10H-SiC (space group P3m1, trigonal), -1% strain applied along the [0001] axis by DFT-r2SCAN (remark: without LO-TO splitting) -> top zone-centre optical mode 981 cm^-1; vs lab value: unstrained SiC (3-layer polytype, F-43m): highest zone-centre phonon 795 cm⁻¹ (Raman)
At1 Hg1 (space group F-43m, cubic), at the lattice parameters of AgAt by DFT-PBEsol (remark: without LO-TO splitting) -> top zone-centre optical mode 110 cm^-1
Ag1 Ga1 Mn2 Se4 (space group I-42m, tetragonal), at the lattice parameters of AgCd2GaSe4 by DFT-PBEsol (remark: without LO-TO splitting) -> top zone-centre optical mode 212 cm^-1
ordered MoSe1.5Te0.5 (space group P-6m2, hexagonal) by rVV10 (remark: without LO-TO splitting) -> top zone-centre optical mode 325 cm^-1
Ag1 Cu1 F6 (space group P312, trigonal), applied [11-20]–[1-100] shear of +1.2% by PET-OMat-S (machine-learned potential) (remark: without LO-TO splitting) -> top zone-centre optical mode 475 cm^-1
TaNiSi (space group F-43m), +1% biaxial strain in the (001) plane by DFT-PBEsol (remark: without LO-TO splitting) -> top zone-centre optical mode 315 cm^-1
Au3 Nb1 (space group Pmmn, orthorhombic) by DFT-PBEsol (remark: without LO-TO splitting) -> top zone-centre optical mode 189 cm^-1
Au1 In1 Sb2 (space group Pmm2, orthorhombic), at the lattice parameters of InGaSb2 by DFT-HSE06 (remark: doubtful: the cells may differ in a second way, such as a distortion that only some of them made, so their differences needn't come from the stated change; without LO-TO splitting) -> top zone-centre optical mode 122 cm^-1
B1 N1 (space group P-6m2, hexagonal), -3% strain applied along the [1-100] axis by rVV10 (remark: without LO-TO splitting) -> top zone-centre optical mode 1415 cm^-1; vs lab value: unstrained B1 N1 (hexagonal, AA' stacking, P63/mmc): highest zone-centre phonon 1366 cm⁻¹ (Raman spectroscopy)
RbNaSe (space group P4/nmm) by DFT-r2SCAN (remark: without LO-TO splitting) -> top zone-centre optical mode 200 cm^-1
ordered Ta1.5Nb0.5Co (space group Fmm2, orthorhombic) by DFT-HSE06 (remark: without LO-TO splitting) -> top zone-centre optical mode 326 cm^-1
Cu1 Pd2 Pt1 (space group P4/mmm, tetragonal) by PBEsol+SOC (remark: without LO-TO splitting) -> top zone-centre optical mode 237 cm^-1